Formula  Symmetry  System  Functional  Result  measured
fluorite-type SrF2  -  -  DFT-PBEsol  VRH shear modulus G 34.49 GPa; VRH Young's modulus 89.44 GPa; elastic stiffness constant C11 125.2 GPa; elastic stiffness constant C12 47.29 GPa; elastic stiffness constant C44 31.82 GPa  shear modulus = 34.6 GPa (fluorite, single crystal), Young's modulus = 88 GPa (298 K), C11 = 121.6 GPa (300 K, ultrasonic pulse-echo), C12 = 43.05 GPa (fluorite, single crystal, 300 K, ultrasonic), C44 = 32.91 GPa (fluorite, single crystal, 77 K, ultrasonic)
CaF2-type CoSi2  -  -  DFT-PBEsol  mean density of states in a window of roughly ±0.2 eV centred on EF 0.337 states/eV per atom; Fermi-surface average of vF 7.619 10⁵ m/s; directionally averaged bare plasma frequency 6.470 eV; ⟨ρλ⟩ (orientational average) 9.201 10⁻¹⁶ Ω m²  plasma energy = 5.8 eV (optical)
tetragonal NbSiAs  No. 129  -  DFT-PBEsol  mean density of states in a window of roughly ±0.2 eV centred on EF 0.197 states/eV per atom; directionally averaged bare plasma frequency 2.056 eV; ħω_p,ab 2.126 eV; Drude ħω_p (c-axis component) 1.907 eV; ⟨ρλ⟩ (orientational average) 49.16 10⁻¹⁶ Ω m²; basal-plane ρλ 44.57 10⁻¹⁶ Ω m²  -
cubic C  No. 227  (001)-plane biaxial strain: +1%  DFT-r2SCAN  computed energy gap 3.90 eV  unstrained C (diamond, Fd-3m): band gap = 5.5 eV
Nb  Im-3m  at 8 GPa  DFT (LDA)  mean atomic volume 16.5 Å³ per atom  Nb (Im-3m) at ambient pressure: volume = 18.07 Å³/atom (diffraction)
Cu  -  (001)-plane biaxial strain: -1.6%  DFT-r2SCAN  mean density of states in a window of roughly ±0.2 eV centred on EF 0.284 states/eV per atom; Fermi-surface average of vF 11.44 10⁵ m/s; directionally averaged bare plasma frequency 9.311 eV; ħω_p,ab 9.297 eV; Drude ħω_p (c-axis component) 9.338 eV; ⟨ρλ⟩ (orientational average) 6.513 10⁻¹⁶ Ω m²  unstrained Cu (Fm-3m): plasma energy = 8.4 eV (300 K, infrared Drude fit), plasma energy = 8.7 eV (Drude fit with constant interband permittivity), plasma energy = 9.3 eV (bulk)
tetragonal VGeSi  No. 129  -  DFT-r2SCAN  mean density of states in a window of roughly ±0.2 eV centred on EF 0.396 states/eV per atom; VRH shear modulus G 121.1 GPa; VRH Young's modulus 290.3 GPa; elastic stiffness constant C11 239.0 GPa; elastic stiffness constant C12 153.7 GPa; elastic stiffness constant C13 81.45 GPa  -
fluorite CaF2  -  (111)-plane biaxial strain: +2%  DFT (LDA)  computed Eg^dir 7.184 eV  unstrained CaF2 (Fm-3m): smallest direct gap = 12.1 eV (far-UV reflectance)